Calculated properties

YB6 in Pm-3m / PBE0 / volume: 9.7 Å³ per atom
eitelite Na₂Mg(CO₃)₂ / r²SCANh / bulk modulus: 77 GPa; vs experimental value: bulk modulus 71.1 GPa (single crystal, synchrotron single-crystal XRD in a diamond-anvil cell to 13.7 GPa)
In₄(P₂S₆)₃ in P2₁/c / AM05 (remark: it relaxed far from the starting structure) / lattice constant a: 11.128 Å / lattice constant b: 10.558 Å / lattice constant c: 18.327 Å / cell angle β: 101.14 degrees
α-Na2B4O7 in P-1 / MS2 / formation energy: -2.40 eV per atom; vs experimental value: formation enthalpy -2.594 eV/atom (298 K, crystalline)
Ba₂HgS₅ in Pnma / r²SCAN-L / theoretical least direct gap: 1.77 eV
Ca₄PrO(BO₃)₃ in Cm / RPBE (remark: 4f levels left out) / theoretical band gap: 4.40 eV
L12 FePd3 in Pm-3m / BEEF-vdW / magnetic moment: 1.07 μB per atom; vs experimental value: saturation moment per atom 1.09 μB (Cu3Au type, 0 K, ordered state)
V₆O₁₃ in C2/m / B3LYP / lattice constant a: 12.004 Å / lattice constant b: 3.654 Å / lattice constant c: 10.320 Å / cell angle β: 101.01 degrees; vs experimental value: a = 11.922, b = 3.68, c = 10.138 Å (on the paper's own axes)
hexagonal HoMnO₃ in P6₃cm / r2SCAN / isotropic shear modulus: 79.3 GPa / isotropic Young's modulus: 207 GPa / isotropic Poisson's ratio: 0.302 / elastic constant C11: 237 GPa / elastic constant C12: 118 GPa / elastic constant C13: 135 GPa
Ag in Fm-3m / PBEsol / isotropic shear modulus: 35.0 GPa / isotropic Young's modulus: 95.7 GPa / isotropic Poisson's ratio: 0.366 / elastic constant C11: 144 GPa / elastic constant C12: 107 GPa / elastic constant C13: 107 GPa; vs experimental value: shear modulus 28 GPa (single crystal), Young's modulus 82.7 GPa (isotropic), Poisson's ratio 0.366 (300 K), C11 120 GPa (fcc, single crystal, 298 K), C12 92 GPa (cubic, single crystal, 298 K, adiabatic)
delafossite LaCuO2 in R-3m / revPBE (remark: the highest polar mode's) / TO phonon at Γ: 566 cm⁻¹
BaIrO₃ in Pm3̄m / r2SCAN / formation energy: -1.72 eV per atom
lanthanum orthoferrite (LaFeO₃), at the r2SCAN+U geometry / HSE06 / theoretical band gap: 3.64 eV
rock-salt RbBr in Fm3̄m / vdW-DF2 / volume: 43.0 Å³ per atom; vs experimental value: volume 40.65 Å³/atom (diffraction)
Heusler Mn2VGa in Fm-3m / optB86b-vdW / formation energy: -0.25 eV per atom
K₂PdSe₁₀ in Pbam / r²SCAN+rVV10 / formation energy: -0.44 eV per atom
PrScO₃ in Pnma / r²SCAN+D3 / static dielectric constant: 23.2; vs experimental value: PrScO3 (Pnma): static permittivity 29 (film, along b, microwave microscopy)
B1 YSb / r²SCAN+rVV10 / isotropic shear modulus: 41.3 GPa / isotropic Young's modulus: 102 GPa / isotropic Poisson's ratio: 0.241 / elastic constant C11: 160 GPa / elastic constant C12: 18.7 GPa / elastic constant C13: 18.7 GPa
chalcostibite CuSbS₂ / r²SCAN+rVV10 (remark: the highest polar mode's) / TO phonon at Γ: 346 cm⁻¹
hemimorphite (Zn₄Si₂O₇(OH)₂·H₂O) / optB88-vdW / volume: 11.7 Å³ per atom; vs experimental value: volume 11.53 Å³/atom (diffraction)
FeAl₂O₄ spinel / RPBE / spin moment of Fe: 3.20 μB
RbClO₃ in R3m / rev-vdW-DF2 / volume: 17.2 Å³ per atom; vs experimental value: volume 17.51 Å³/atom (diffraction)
CsCl-type ScRh / r²SCAN0 / formation energy: -1.33 eV per atom; vs experimental value: formation enthalpy -189 kJ/mol (powder, direct synthesis calorimetry)
CaGeO₃ perovskite in Pnma / LDA / elastic constant C33: 340 GPa / elastic constant C44: 126 GPa / elastic constant C66: 145 GPa
cubic CaTiO₃ in Pm3̄m / AM05 / volume: 11.4 Å³ per atom; vs experimental value: CaTiO3 (Pnma): volume 11.18 Å³/atom (diffraction)
LiEuPSe₄ in Ama2 / r²SCAN0 / spin moment of Eu: 6.94 μB
CsAg5Te3 in P42/mnm / r²SCAN-L / formation energy: -0.35 eV per atom
zinc-blende AlSb / PBE0 / bulk modulus: 57 GPa; vs experimental value: bulk modulus 58 GPa (zincblende)
demicheleite-(Br) (BiSBr) / r²SCAN-L / lattice constant a: 8.332 Å / lattice constant b: 4.083 Å / lattice constant c: 10.105 Å; vs experimental value: a = 8.02, b = 4.01, c = 9.7 Å (diffraction, on the paper's own axes)
MnI₂ in P3̄m1 / vdW-DF2 / volume: 37.1 Å³ per atom
SbSeI in Pnma / B3LYP (remark: it relaxed far from the starting structure) / theoretical band gap: 2.49 eV; vs experimental value: band gap 1.66 eV
Ti₂CS MAX phase / PBE / formation energy: -1.27 eV per atom